Simulation summary

1. Si: r2SCAN r2SCAN Boltzmann-transport lattice thermal conductivity κ_l along the best-conducting direction at room temperature 159.73 W/mK
2. Sc5Sb4S in I4/mmm: Eliashberg theory (on r2SCAN's linear response, with PBEsol's spin-orbit correction) r2SCAN electronic specific heat coefficient γ, including any spin-orbit correction 9.54 mJ/(mol K²), anisotropic Migdal–Eliashberg critical temperature T_c (r²SCAN, SOC-corrected where applicable) 7.8 K, electron-phonon coupling constant 0.57, superconducting T_c within the isotropic approximation to Eliashberg theory 1.1 K, spread of the SC gap Δ(k) over the FS (r2SCAN, incl. any SOC correction) 396 %, clean-limit λ_L (r2SCAN, SOC-corrected where applicable) 94 nm
3. SrZnO2 in Pnma: r2SCAN K_0 104 GPa
4. Mg3Se2S in Cc: r2SCAN ρ_calc 2.91 g cm⁻³, signed distance to the hull of all other phases (positive above) 18 meV/atom, crystal binding energy relative to isolated atoms 3.71 eV/atom
5. Sc3Cu2Ga in P-3m1: r2SCAN, from the Fermi surface ⟨ω_p⟩ 3.69 eV
6. švenekite (CaH4As2O8): r2SCAN+rVV10 K_0 49 GPa
7. Ga2GeTe in I-42d, temperature: 300, grain: 20, mass of: Te, mass: 72.6: Boltzmann equation in r2SCAN, with Te's mass set to 72.6 mean LTC at room temperature and 20 nm grain size from BTE calculations with the r2SCAN meta-GGA after changing one element's atomic mass 2.72 W/mK
8. CeRhAl4Si2 (102) surface in P4/mmm: r2SCAN work function Φ 4.3 eV
9. MgSb2 in I4122, temperature: 600, carriers: electrons, doping: 19: r2SCAN best-to-worst-axis S²σ ratio at 600 K from AMSET, at the electron concentration that maximizes the best-axis S²σ 2.1, zT_max (n-type, 600 K, assumed κ_lat) 1.37, CBM deformation potential E_def 2.0 eV, high-frequency dielectric constant ε_∞ used in the AMSET calculation 13.2, low-frequency dielectric constant used as input to AMSET 17.2, effective energy of the polar optical phonons 19 meV
10. Heusler MgPd2Sb (111) surface: r2SCAN work function Φ 4.8 eV
11. HfOS in P213: r2SCAN ρ_calc 8.21 g cm⁻³, signed distance to the hull of all other phases (positive above) -4 meV/atom, crystal binding energy relative to isolated atoms 6.86 eV/atom
12. Na2CuF4 in P21/c: r2SCAN+U K_0 56 GPa [measured: bulk modulus 46.1 GPa (neutron powder diffraction to 5 GPa)]